Calculated properties

Formula  Symmetry  System  Theory  Remark  Phonon contribution to the basal-plane electrical resistivity at 300 K [micro-ohm cm]  Phonon resistivity ρph parallel to c at T = 300 K [micro-ohm cm]  Dimensionless electron–phonon coupling λel-ph  Mean free path of electrons at 300 K [nm]  measured
hexagonal Nb2VCN2  P-6m2, no. 187  -  r²SCAN  -  13.52  94.19  0.258  8.314  -
RuNi  R-3m  -  GGA-PBEsol  -  10.20  11.19  0.482  5.031  -
tetragonal ZrTaC2  P4/nmm, no. 129  2 + 2 superlattice  GGA-PBEsol  -  19.94  28.59  0.504  6.723  -
purple plague (AuAl2)  Fm-3m  +1% biaxial strain in the (001) plane  r²SCAN  -  6.076  6.204  0.355  18.13  unstrained AuAl2 (Fm-3m): resistivity = 8 μΩ cm (295 K, quoted from Jan et al.), resistivity = 8 μΩ cm
Ti2CGe MAX phase  P63/mmc, no. 194  -  GGA-PBEsol  -  15.02  18.94  0.322  8.755  resistivity = 30 μΩ cm (211 MAX phase, 300 K)
phi-AgIn2  -  -1% biaxial strain in the (001) plane  GGA-PBEsol  -  9.169  10.53  0.590  10.36  -
NiRuAl  P3m1  on the lattice of NiCuAl  GGA-PBEsol  doubtful: the k-mesh, or the interpolation on it, may be too coarse  31.69  30.58  0.397  4.855  -
tetragonal NbRe2  I4/mmm, no. 139  -  r²SCAN  -  13.62  18.04  0.840  4.712  -
α-Ta2C  P-3m1  -  r²SCAN  -  15.40  12.15  0.197  17.57  resistivity = 49 μΩ cm (293 K)
Pd  Fm-3m  +1.5% biaxial strain in the (001) plane  GGA-PBEsol  -  8.274  8.728  0.358  7.303  unstrained Pd (Fm-3m): resistivity = 11 μΩ cm (bulk value), resistivity = 10.8 μΩ cm (bulk value)
hcp zinc  P63/mmc, no. 194  -  GGA-PBEsol  -  5.353  4.810  0.343  19.98  resistivity = 5.9 μΩ cm (hexagonal, single crystal, in the basal plane, 298 K), resistivity = 5.83 μΩ cm (single crystal, along c, 273 K), electron–phonon coupling constant = 0.37
Pt  Fm-3m  +3% biaxial strain in the (001) plane, other dimensions held  GGA-PBEsol  -  11.98  12.25  0.717  4.249  unstrained Pt (Fm-3m): resistivity = 10.6 μΩ cm (bulk), electron–phonon coupling constant = 0.6 (empirical, from tunnelling, Tc and specific heat)
HfWSi  P3m1  -  GGA-PBEsol  doubtful  56.87  113.9  0.706  3.458  -
CaCu5-type YCu5  P6/mmm, no. 191  -  r²SCAN  -  12.47  5.624  0.252  11.12  -
delta-Al3Ni2  -  -  r²SCAN  -  4.451  6.452  0.133  31.21  -
fcc Ir  Fm-3m  +3% biaxial strain in the (001) plane  GGA-PBEsol  -  5.586  6.020  0.482  7.072  unstrained Ir (Fm-3m): resistivity = 5.29 μΩ cm (291 K); unstrained Ir (fcc, Fm-3m): resistivity = 5.3 μΩ cm (273 K), electron–phonon coupling constant = 0.35